Computed values

formula & symmetry & case & functional & volume [Å³ per atom] & experimental value \\
\hline
Cu$_5$CoSn$_2$ & Pmm2, no. 25 & at 5 gigapascals & PBE & 13.7 & - \\
wurtzite MgS & - & - & PBEsol & 22.5 & MgS (Fm-3m): volume = 17.61 Å³/atom (diffraction) \\
MgZn$_2$O$_3$ & Cm, no. 8 & - & PBE & 12.3 & - \\
CaSnF$_6$ & R$\bar{3}$, no. 148 & - & CHGNet 0.3.0 (machine-learned potential) & 18.7 & - \\
Zn$_4$Ta$_2$O$_9$ & P$\bar{3}$c1, no. 165 & - & LDA & 10.6 & - \\
ZB GaAs & - & +1.5% axial strain in the [110] direction & LDA & 22.7 & unstrained GaAs (F-43m): volume = 22.59 Å³/atom (diffraction) \\
Cs$_2$InSbBrCl$_5$ & I4mm, no. 107 & - & PBE & 37.6 & - \\
TiMo$_2$SnS$_8$ & C2/m, no. 12 & +2.25% axial strain in the [100] direction & MACE-MPA-0 (machine-learned potential) & 20.9 & - \\
WGeSi & Pmc21 & - & PET-OMAD-S (machine-learned potential) & 14.8 & - \\
B$_2$NP & Cm, no. 8 & biaxially strained by -1.5% in the (001) plane & PBEsol & 8.4 & - \\
Sc$_2$TiBiO$_6$ & R3, no. 146 & - & PBE & 12.7 & - \\
Al & Ia$\bar{3}$d, no. 230 & - & PBE & 23.6 & Al (Fm-3m): volume = 16.60 Å³/atom (diffraction) \\
BaCaMg4P4 & P2/m & - & PBE+D3 & 23.1 & - \\
HfGeSi$_2$O$_8$ & Pmmm, no. 47 & at 10 gigapascals & r2SCAN & 9.1 & - \\
Al2PAs & R3m & - & RPBE & 22.8 & - \\
LiLaTi$_2$O$_6$ & I$\bar{4}$2m, no. 121 & - & PBEsol & 11.1 & - \\
SnMgO2 & P4/nmm & - & rev-vdW-DF2 & 14.9 & - \\
Li3Cd & Fm-3m & - & PBEsol & 17.8 & - \\
Mg$_6$SeTe$_5$ & Cmmm, no. 65 & - & MACE-MPA-0 (machine-learned potential) & 25.9 & - \\
YbScSi$_2$ & Amm2, no. 38 & - & MACE-MPA-0 (machine-learned potential) & 20.2 & - \\
Zn5STe4 & R3m & - & PET-MAD-S 1.6 (machine-learned potential) & 26.7 & - \\
Zr$_2$CIn MAX phase & - & - & r2SCAN & 18.4 & - \\
Ag6STeBr2 & C2 & - & PBE & 25.4 & - \\
InOF & Fddd, no. 70 & - & vdW-DF-C09 & 13.0 & volume = 12.48 Å³/atom (diffraction) \\
CdZnSn$_2$O$_6$ & R3, no. 146 & - & RPBE+D3 & 12.7 & - \\
RuCoInAl & P4mm, no. 99 & - & MACE-MPA-0 (machine-learned potential) & 14.4 & - \\
GaAlN$_2$ & R$\bar{3}$m, no. 166 & - & PET-OMAD-S+D3(BJ) (machine-learned potential) & 8.7 & - \\
HfSiC$_2$ & P3m1, no. 156 & - & r2SCAN & 13.1 & - \\
hexagonal close-packed Ti & - & biaxially strained by -0.5% in the (0001) plane & PBE & 17.2 & unstrained Ti (P63/mmc): volume = 17.66 Å³/atom (diffraction) \\
ZrTaTi$_2$Si$_4$ & Cmmm, no. 65 & biaxially strained by -0.75% in the (001) plane & PBEsol & 15.3 & - \\
SiO$_2$ & I4$_1$/amd, no. 141 & - & PBE & 8.8 & SiO2 (P3221): volume = 12.56 Å³/atom (diffraction) \\
Ta$_2$TiVC$_4$ & P2/m, no. 10 & biaxially strained by +2% in the (010) plane & PET-OMAD-S (machine-learned potential) & 10.4 & - \\